Computed values

formula; symmetry; measured; functional; V/N [Å3/atom]
MnNi4Pd4; No. 139; -; MACE-MPA-0 (machine-learned potential); 13.3
CGe3; No. 166; -; PBEsol; 17.2
Rh3NiPt3; Cmcm; -; PET-OMat-S (machine-learned potential); 14.3
O4TiV; No. 51; -; PBEsol; 10.9
Hg2SSe3Zn2; No. 8; -; HSE06; 25.4
ordered Ba0.5Sr0.5Te; No. 166; -; PBEsol; 38.9
magnesium metagermanate; No. 8; MgGeO3 (C2/c): volume = 10.88 Å³/atom (293 K, diffraction); MACE-MPA-0 (machine-learned potential); 11.3
Pb4SSe3; P21/m; -; PBEsol; 27.7
CaAg2GeS4; I222; -; HSE06; 22.4
CuRb2S4Ta; No. 70; volume = 28.19 Å³/atom (diffraction); MACE-MPA-0 (machine-learned potential); 29.8
Ag2Ca2Ge2La; No. 166; -; PBEsol; 23.7
LuCuCoP2; F222; -; SevenNet-l3i5 (machine-learned potential); 14.0